Calculated properties

According to N12, AgAuSn4Bi6 (P1, no. 1) (remark: doubtful: it includes the strain energy of another functional's geometry) has a ΔE_f of 0.1 eV per atom.
At the DFT (PBEsol) level, In7As2Sb5 (R3m, no. 160) shows a volume per atom of 33 Å³/atom.
According to PET-OMat-S (machine-learned potential), Li2CdSiSe4 (I-4) (-2.4% uniaxial strain along [100]) has an E_strain of 1.328 meV atom⁻¹ and an applied uniaxial stress (σ > 0 for tension) of -0.695 GPa.
According to r²SCAN+D3(BJ)-ATM, Ba2HgO2Cl2 (C2/m, no. 12) (remark: without LO-TO splitting) has an ω_max(Γ) of 603 cm^-1.
According to PET-OMat-S (machine-learned potential), ordered Rb0.5K0.5ZnBi (P-3m1, no. 164) has an elastic stiffness coefficient c44 of 7.66 GPa, an isotropic Poisson ratio (VRH) of 0.215, an aggregate compressional wave velocity V_P of 2.675 km s⁻¹, a polycrystalline transverse sound velocity of 1.612 km s⁻¹ and a θ_D from elastic constants of 159.7 K.
According to DFT (PBEsol), CaAg2S2 (P-3m1, no. 164) has an effective mass of electrons of 0.15 mₑ.
According to hybrid DFT (HSE06), Ruddlesden-Popper Ba2ZrO4 (I4/mmm) has a computed energy gap of 4.6 eV.
At the HISS level, AgGaCl3Br (P1, no. 1) (ε_[100] = +2%, uniaxial) shows a lowest Γ-point phonon frequency excluding acoustic modes (imaginary reported as negative) of 23.59 cm^-1.
At the HISS level, MoPt3 (Pmmn) shows a volume per atom of 15 Å³/atom.
Experimentally, Mg0.5Zn0.5O (alloy, P63mc) has a band gap of 4.5 eV (film). At the DFT (PBEsol) level, ordered Mg0.5Zn0.5O (P4/mmm, no. 123) (ε = +3% along [110], all other strain components zero) shows a computed direct gap E_g,dir of 2.524 eV.
Experimentally, LiO (P63/mmc) has an optical gap of 3.0 eV (powder, 295 K, UV/Vis diffuse reflectance). According to SCAN, LiO (dilithium peroxide) (C2/m, no. 12) has a computed energy gap of 3.2 eV.
According to r²SCAN+rVV10, Sc2O (P63mc, no. 186) has a volume per atom of 15 Å³/atom.
At the DFT-LDA level, KCd2BO3BrCl (R3) (remark: doubtful: it includes the strain energy of another functional's geometry) shows a ΔE_f of -1.8 eV per atom.
According to DFT (PBEsol), Sr2As2O2Te3 (C2/m) has a computed direct gap E_g,dir of 0.992 eV.
According to r²SCAN0, LiZn2GaS4 (I-42m) (at 15 GPa) has a computed energy gap of 5.0 eV.
According to DFT (r2SCAN), Ba2MgP2 (Cmc21, no. 36) has an effective mass of electrons of 0.47 mₑ.